Crystal & Space group & Case & Theory & Remark & Result & experiment \\
\hline
Al (aluminum) & Ia-3, #206 & at 2.5 GPa & GGA-PBE & - & lattice parameter a 7.115 Å; ρ 1.990 g/cm3; mean nearest-neighbour distance 2.515 Å; avg. NN distance at the Al site (4 neighbors) 2.656 Å & Al (fcc, Fm-3m) at ambient pressure: density 2.7 g/cm³ \\
Ni4Pt & R-3m, #166 & (0001) in-plane biaxial strain of +2% & rVV10 & - & N(E) within ~0.2 eV of EF 1.638 states/eV per atom; spin polarization near EF -76.79 %; maximum local spin moment 0.751 μB & - \\
HfSi2 (hafnium disilicide) & Fddd, #70 & - & GGA-PBE & - & lowest zone-centre optic mode frequency (negative when imaginary) 124.7 1/cm & - \\
WReS2Se2 & P-6m2 & - & rev-vdW-DF2 & - & N(E) within ~0.2 eV of EF 0.365 states/eV per atom & - \\
Ge7C & P-43m & +1.5% biaxial strain in the (001) plane & SevenNet-l3i5 (machine-learned potential) & - & strain energy Es 2.028 meV/atom; average in-plane normal stress (+ tensile, − compressive) 1.036 GPa & - \\
Ni9Fe2Mn & Cmmm, #65 & - & GGA-PBE & - & magnetic moment 1.2 μB/atom & - \\
SrHfO3 (strontium hafnate) & Imma, #74 & +1% axial strain in the [100] direction & GGA-PBEsol & without LO-TO splitting & highest optical phonon frequency at Γ 814 1/cm & - \\
BiSbTe3 & - & two-dimensional structure, -1.5% in-plane biaxial strain & PBE+D3(BJ) & - & calculated direct band gap 1.036 eV & - \\
Sn3ZnO4 & - & two-dimensional structure & HSE06@PBE & doubtful & ionization energy 6.0 eV & - \\
CdPbS2 & P3m1, #156 & at 2 GPa & PBE0@PBE & - & calculated direct band gap 3.176 eV & - \\
RuZrN2 & P4/mmm, #123 & - & MACE-MPA-0 (machine-learned potential) & - & bulk modulus K 278 GPa & - \\
LiCrC2O6 & R32 & - & GGA-PBE & - & heat of formation -1.6 eV/atom & - \\
HfAl2BaO6 & R32, #155 & - & LDA & - & hole effective mass (harmonic mean over directions) 1.017 m0 & - \\
anatase-type zirconia & - & - & GGA-PBE & - & ΔE vs. fluorite phase -61.22 meV/atom & - \\
Cs2GeI6 & Fm-3m & -3.6% uniaxial strain along [110] & GGA-PBE & without LO-TO splitting & highest optical phonon frequency at Γ 159 1/cm & - \\
AlGa2N3 & P3m1, #156 & under biaxial strain of +2.4% in the (10-10) plane, other dimensions fixed & GGA-PBE & - & strain energy Es 16.58 meV/atom; average in-plane normal stress (+ tensile, − compressive) 9.401 GPa & - \\
B2 TiCo & Pm-3m, #221 & - & GGA-PBE & doubtful & bulk modulus K 164 GPa & bulk modulus 154 GPa \\
AlInO3 & R3c, #161 & - & r2SCAN+D4 & doubtful: it includes the strain energy of another functional's geometry & heat of formation -2.6 eV/atom & - \\
InLi & Pm-3m, #221 & - & MACE-MPA-0 (machine-learned potential) & - & atomic volume 20 Å³/atom & InLi (Fd-3m): volume 19.53 Å³/atom (diffraction) \\
ScYSi2O7 & C2, #5 & +2% axial strain in the [100] direction & r²SCAN & - & calculated band gap 5.3 eV & - \\
WRuO5 & I4mm, #107 & in the SnWO5 lattice & GGA-PBEsol & - & magnetic moment 0.5 μB/atom & - \\
NbZrN2 & P4/mmm, #123 & (110) in-plane biaxial strain of -1.2% & GGA-PBE & - & lattice parameter a 3.175 Å; unit cell dimension c 4.461 Å; ρ 7.836 g/cm3; mean nearest-neighbour distance 2.224 Å; minimum first-shell distance around N 2.224 Å; longest N–neighbour distance in the first coordination sphere 2.265 Å & - \\
Al2GaRu2Pt & Cmmm, #65 & at 2.5 GPa & PBE+SOC & - & D(EF) 0.217 states/eV per atom & - \\
double perovskite RuNiLa2O6 & - & - & PBE+U & - & maximum local spin moment 1.750 μB & - \\
ZnCdCo2O4 & Cm, #8 & - & PET-OMat-S (machine-learned potential) & not the ground state & GH 28.51 GPa; Hill Young's modulus EH 79.05 GPa; Poisson's ratio (Voigt–Reuss–Hill average) 0.387; longitudinal sound velocity vl (polycrystalline) 5.264 km s⁻¹; isotropic aggregate VS 2.263 km s⁻¹; θD from elastic constants 320.4 K & - \\
Al2Au2Th & P4/nmm, #129 & - & PET-OMat-S (machine-learned potential) & - & lowest zone-centre optic mode frequency (negative when imaginary) 57.91 1/cm & - \\
SnAl & P-6m2, #187 & -4.5% axial strain in the [0001] direction & PET-OMAD-S (machine-learned potential) & - & atomic volume 24 Å³/atom & - \\
GeY2S4 & I-4m2, #119 & +0.75% axial strain in the [001] direction & MACE-MPA-0 (machine-learned potential) & - & atomic volume 24 Å³/atom & - \\
BaSi2 (barium disilicide) & Pnma, #62 & - & GGA-PBEsol & - & heat of formation -0.4 eV/atom & formation enthalpy -140 kJ/mol (powder, Knudsen effusion vapour pressures) \\
Co3RuSi8 & Cmmm & at 4 GPa & GGA-PBE & - & N(E) within ~0.4 eV of EF 0.399 states/eV per atom & - \\
ZrVSe4 & - & two-dimensional structure, +2.4% in-plane biaxial strain & LDA & - & N(E) within ~0.2 eV of EF 0.662 states/eV per atom; spin polarization near EF 86.20 %; maximum local spin moment 1.072 μB & - \\
ScGaO3 & C2/m, #12 & in the GaAlO3 lattice & GGA-PBEsol & - & calculated band gap 4.2 eV & - \\